Computed values

formula, symmetry, case, functional, result, measured
Ga3PAs2, "Imm2, orthorhombic", -, PBE, lowest optical phonon at the zone centre (negative if imaginary) 77.15 cm⁻¹, -
BaTe3 (barium telluride), "P-421m, tetragonal", +1.2% uniaxial strain parallel to [100], PET-OMat-S (machine-learned potential), lowest optical phonon at the zone centre (negative if imaginary) 10.27 cm⁻¹, -
ScSi2NbO8, "I-4m2, tetragonal", with the lattice vectors of LuSi2NbO8, PBE, lowest optical phonon at the zone centre (negative if imaginary) 161.4 cm⁻¹; mean electronic relative permittivity 4.769; long-wavelength refractive index (mean over directions) 2.184; birefringence (extraordinary less ordinary index) 0.086, -
cubic AlCs3F6, -, "+1% uniaxial deformation along [110], cell otherwise fixed", PBEsol, lowest optical phonon at the zone centre (negative if imaginary) -48.32 cm⁻¹; mean electronic relative permittivity 2.321; long-wavelength refractive index (mean over directions) 1.523, -
Mg3CTe, "Pm-3m, cubic", "(001) biaxial strain, ε = +0.8%", PBEsol, lowest optical phonon at the zone centre (negative if imaginary) 113.0 cm⁻¹, -
Mo3InTe3 (molybdenum indium telluride), "P63/m, hexagonal", +1% uniaxial strain parallel to [11-20], PBE, lowest optical phonon at the zone centre (negative if imaginary) 27.18 cm⁻¹, -
KBaZrNbO6, F-43m, -0.8% biaxial strain in the (001) plane, PBEsol, lowest optical phonon at the zone centre (negative if imaginary) 80.72 cm⁻¹; mean electronic relative permittivity 5.345; long-wavelength refractive index (mean over directions) 2.312; birefringence (extraordinary less ordinary index) -0.001, -
GaP (gallium phosphide), "R-3m, rhombohedral", -, PBEsol, lowest optical phonon at the zone centre (negative if imaginary) 75.16 cm⁻¹, -
trigonal Se, -, -, r2SCAN, lowest optical phonon at the zone centre (negative if imaginary) 92.82 cm⁻¹, -
Nb2TiCN2, "P-6m2, hexagonal", -, PET-OMat-S (machine-learned potential), lowest optical phonon at the zone centre (negative if imaginary) 144.9 cm⁻¹, -
2H-InCuO2, "P63/mmc, hexagonal", +2% uniaxial strain parallel to [0001], PET-OMAD-S (machine-learned potential), lowest optical phonon at the zone centre (negative if imaginary) 35.45 cm⁻¹, -
cubic perovskite YAlO3, Pm-3m, -, PBEsol, lowest optical phonon at the zone centre (negative if imaginary) -83.89 cm⁻¹; mean electronic relative permittivity 4.682, "YAlO3 (orthorhombic distorted perovskite (Pbnm), Pnma): electronic permittivity = 3.7 (single crystal, along c, 300 K, spectroscopic ellipsometry)"
TiMnO4 (titanium manganese oxide), "Cmmm, orthorhombic", -, PET-OMat-S (machine-learned potential), lowest optical phonon at the zone centre (negative if imaginary) 74.87 cm⁻¹, -
AlIn4BN6, "P3m1, trigonal", -, PET-MAD-S 1.6 (machine-learned potential), lowest optical phonon at the zone centre (negative if imaginary) -238.2 cm⁻¹, -
Na2Au2TeSe, P4mm, at 0.5 GPa, PET-MAD-S 1.6 (machine-learned potential), lowest optical phonon at the zone centre (negative if imaginary) -61.18 cm⁻¹, -
intermetallic MnCoPtNi, "Pmm2, orthorhombic", -, PET-OMat-S (machine-learned potential), lowest optical phonon at the zone centre (negative if imaginary) 109.8 cm⁻¹, -
LiCaSb (lithium calcium antimonide), "P4/nmm, tetragonal", "+3% equibiaxial strain in (001), other strain components zero", PET-OMat-S+D3(BJ) (machine-learned potential), lowest optical phonon at the zone centre (negative if imaginary) 81.13 cm⁻¹, -
GaAl2As3, I-4m2, +1% uniaxial strain along [001], GFN1-xTB (tight binding), lowest optical phonon at the zone centre (negative if imaginary) 59.08 cm⁻¹, -
Al3V3As8 (aluminum vanadium arsenide), "R3, rhombohedral", -, PET-OMat-S (machine-learned potential), lowest optical phonon at the zone centre (negative if imaginary) 49.50 cm⁻¹, -
Cd4HgSe5, Cm, -, Stillinger-Weber (force field), lowest optical phonon at the zone centre (negative if imaginary) 59.86 cm⁻¹, -
LaYSc2O6 (lanthanum yttrium scandium oxide), "R32, rhombohedral", -, MACE-MPA-0 (machine-learned potential), lowest optical phonon at the zone centre (negative if imaginary) -148.3 cm⁻¹, -
SrCaO2 (strontium calcium oxide), "R-3m, rhombohedral", -, PW91, lowest optical phonon at the zone centre (negative if imaginary) 131.4 cm⁻¹, -
intermetallic MoCu2Al, "F-43m, cubic", -, SevenNet-0 (machine-learned potential), lowest optical phonon at the zone centre (negative if imaginary) 106.2 cm⁻¹, -
Tl3SbO3, "R3m, rhombohedral", -, MACE-MPA-0 (machine-learned potential), lowest optical phonon at the zone centre (negative if imaginary) -59.64 cm⁻¹, -